At the DFT (r2SCAN) level, BaCaTe₂ (R3m) shows a volume of 38.0 Å³ per atom. According to HISS, Cl₆GeNa₂Sn (R3) has a volume of 31.1 Å³ per atom. At the DFT-PBEsol level, Ba₂BiO₆Ta (C2/m) shows a static dielectric constant ε_0 of 79.0. According to hybrid DFT (HSE06), AuAgCu2 (P4/mmm) has a B_0 of 121 GPa. At the PET-MAD-S 1.6 (machine-learned potential) level, As₄CdMgSi₂ (I4̄) shows a B_0 of 62 GPa. At the MACE-MPA-0+D3(BJ) (machine-learned potential) level, Cl₄NaOTa (C2) (biaxial ε_∥ = -2.4%, (100) plane) shows a lowest optical phonon frequency at Γ (imaginary shown as negative) of -56.34 cm-1. According to rVV10, I₂Sr₂Te (P3̄m1) (biaxial ε_∥ = +1%, (0001) plane) (remark: without LO-TO splitting) has a highest-frequency Γ mode without LO–TO splitting of 145 cm-1. At the DFT (r2SCAN) level, LiNaO₄Te (I4̄) (remark: doubtful: two programs disagree under PBEsol) shows a formation energy from the elements of -1.47 eV per atom. At the PET-OMAD-S (machine-learned potential) level, Al₃AsInSb₃ (R3m) (at the lattice parameters of GaAl₃AsSb₃) (remark: without LO-TO splitting) shows a highest-frequency Γ mode without LO–TO splitting of 365 cm-1. According to DFT-PBEsol, GeLi₂S₄Si (Fmm2) has a static dielectric constant ε_0 of 19.8. According to DFT (LDA), LaAlO₃ (lanthanum aluminium oxide) (P6₃/mmc) has a volume of 13.2 Å³ per atom. Experimentally, LaAlO3 (Pm-3m) has a volume of 11.08 Å³/atom (diffraction). According to hybrid DFT (HSE06), half-Heusler GeIrNb (remark: without LO-TO splitting) has a highest-frequency Γ mode without LO–TO splitting of 226 cm-1.